DFT results

According to PBEsol, Ca₂ZnNBi (space group P4/mmm, tetragonal) has a volume of 20.1 Å³/atom.
At the PET-OMAD-S (machine-learned potential) level, Sc₄TiN₅ (space group I4/mmm, tetragonal) shows a volume of 10.7 Å³/atom.
According to PET-MAD-S 1.6 (machine-learned potential), HfRh3Ge2 (space group P63/mmc) has a volume of 15.2 Å³/atom.
According to MACE-MPA-0 (machine-learned potential), RbLiO (space group Pnma, orthorhombic) has a volume of 17.9 Å³/atom. In experiments on RbLiO (Pnma), the volume is 17.11 Å³/atom (diffraction).
At the r2SCAN level, YCoRhB₂C (space group I4̄m2, tetragonal) shows a volume of 11.4 Å³/atom.
According to r2SCAN, Li2BaAs2 (space group I4/mmm) has a volume of 22.1 Å³/atom.
According to r2SCAN, Rb2NaMnO4 (space group P21/m) has a volume of 17.3 Å³/atom. As measured, it has a volume of 17.55 Å³/atom (293 K, diffraction).
At the PBEsol level, BaAg₂Ge₂ (space group Fmmm, orthorhombic) shows a volume of 22.1 Å³/atom. In experiments on BaAg2Ge2 (I4/mmm), the volume is 22.42 Å³/atom (diffraction).
At the PET-OMat-S (machine-learned potential) level, Pt4Cu (space group R-3m) shows a volume of 14.9 Å³/atom.
According to r2SCAN, Sc₅Fe (space group C2/m, monoclinic) has a volume of 21.6 Å³/atom.
According to PET-OMAD-S (machine-learned potential), Ca₃Cu₇ZnAg (space group R3̄m, rhombohedral) has a volume of 16.2 Å³/atom.
According to PET-OMat-S (machine-learned potential), CeCrS₃ (space group Pnma, orthorhombic) has a volume of 19.1 Å³/atom.
At the PET-MAD-S 1.6 (machine-learned potential) level, Hg₂Sn₄TeSSe₄ (space group Cmmm, orthorhombic) shows a volume of 26.4 Å³/atom.
According to r2SCAN, NaLiO2 (space group P-6m2) has a volume of 10.8 Å³/atom.
At the r2SCAN level, K2AuI5 (space group C2/m) shows a volume of 43.1 Å³/atom.
At the r2SCAN level, NbMoIr₃Co₃ (space group Amm2, orthorhombic) shows a volume of 13.6 Å³/atom.
According to EAM (force field), CoPt₂Ni₄ (space group R3m, rhombohedral) has a volume of 12.0 Å³/atom.
At the PBEsol level, V₃Cu₂ (space group Fmmm, orthorhombic) (remark: doubtful: it relaxed to a cell whose proportions differ from the given one's by over 8%) shows a volume of 12.4 Å³/atom.
At the r2SCAN level, Cu7Ag (space group P-6m2) shows a volume of 12.3 Å³/atom.
According to HSE06, K₂IClF₂ (space group I4mm, tetragonal) has a volume of 26.1 Å³/atom.
At the MACE-MPA-0 (machine-learned potential) level, Co2NiCu2 (space group I4mm) shows a volume of 11.4 Å³/atom.
At the PBEsol level, BaSrNiMoO6 (space group F-43m) shows a volume of 12.3 Å³/atom.
At the r2SCAN level, Ca₃RhCu (space group Pmmn, orthorhombic) shows a volume of 25.4 Å³/atom.
According to PET-OMAD-S (machine-learned potential), Al₂AsBi (space group I4̄2d, tetragonal) has a volume of 27.0 Å³/atom.